Within OFR2, NbCoPb (P$\bar{6}$2m) is found to have a net magnetization of 0.21 Bohr magnetons per atom.

Within r2SCAN, MnAl$_2$GeO$_6$ (R3) (lattice parameters set to MnAl$_2$SnO$_6$ values) is found to have a net magnetization of 0.50 Bohr magnetons per atom.

MnCo$_4$Te$_6$ (R$\bar{3}$) (-3% biaxial strain parallel to (0001)) was studied in r2SCAN (remark: not the ground state), where its net magnetization equals 0.65 Bohr magnetons per atom.

Within PBEsol+SOC, NbTi$_2$O$_6$ (P$\bar{3}$1m) is found to have a net magnetization of 0.05 Bohr magnetons per atom.

Within BEEF-vdW, Mn$_{12}$Si$_5$ (R32) is found to have a net magnetization of 0.99 Bohr magnetons per atom.

Within PBEsol+SOC, Ni$_3$Cu$_2$Co$_2$ (C2/m) is found to have a net magnetization of 0.67 Bohr magnetons per atom.

ZrHfCrC (P$\bar{6}$m2) was studied in MS0, where its net magnetization equals 0.30 Bohr magnetons per atom.

Within r2SCAN, FeZnPb$_2$O$_6$ (R3) (lattice parameters set to FeZnSn$_2$O$_6$ values) is found to have a net magnetization of 0.40 Bohr magnetons per atom.

CoIn2TiO6 (R3) (+1.5% biaxial strain in the (0001) plane) was studied in OFR2, where its net magnetization equals 0.30 Bohr magnetons per atom.

Yb2NiPdSb2 (P-4m2) (on the lattice of Yb2PdPtSb2) was studied in PBEsol (remark: doubtful: the cells may be in different spin or electronic states, so their differences needn't come from the stated change), where its net magnetization equals 0.10 Bohr magnetons per atom.

Fe$_2$P$_2$O$_7$ (C2/m) (-0.5% axial strain in the [010] direction) was studied in TASK, where its net magnetization equals 0.73 Bohr magnetons per atom.

Within PBEsol, Na$_2$NiSnO$_4$ (P2/m) (↑↑↓) is found to have a net magnetization of 0.08 Bohr magnetons per atom.

CoPd (Pm$\bar{3}$m) was studied in SCAN, where its net magnetization equals 1.16 Bohr magnetons per atom. Experimentally, CoPd (alloy, Fm-3m) has a saturation moment per atom of 1.165 μB (magnetic induction).

half-Heusler UPtSn was studied in PBEsol, where its net magnetization equals 0.67 Bohr magnetons per atom.

Within HSE06, LaCr2SiGeC (P4mm) is found to have a net magnetization of 0.70 Bohr magnetons per atom.

Within PBEsol, In$_2$Ga$_2$ZnCuO$_8$ (Pm) is found to have a net magnetization of 0.07 Bohr magnetons per atom.

Within r2SCAN+D3(BJ), C6H8Cl6Cu2N4 (P-1) (-0.8% biaxial strain in the (001) plane) (remark: not the ground state) is found to have a net magnetization of 0.08 Bohr magnetons per atom.

Within PBEsol, NbCoSi (F$\bar{4}$3m) (lattice parameters set to MoCoSi values) is found to have a net magnetization of 0.00 Bohr magnetons per atom.

Ti$_3$Co$_5$Al$_2$ (P4/mmm) was studied in r2SCAN, where its net magnetization equals 0.32 Bohr magnetons per atom.

Within LDA, BaFeO2H (P4/mmm) (spins parallel) is found to have a net magnetization of 0.57 Bohr magnetons per atom.

Within r2SCAN, WMo$_2$Co$_2$ (I4mm) is found to have a net magnetization of 0.41 Bohr magnetons per atom.

RbFeF6 (R-3) (on the lattice of KFeF6) was studied in RS-DDH, where its net magnetization equals 0.38 Bohr magnetons per atom.

Within PBEsol, VFeCoGa (F-43m) is found to have a net magnetization of 0.24 Bohr magnetons per atom.

Within r2SCAN, Co$_4$AuSn$_5$ (P4/mmm) is found to have a net magnetization of 0.36 Bohr magnetons per atom.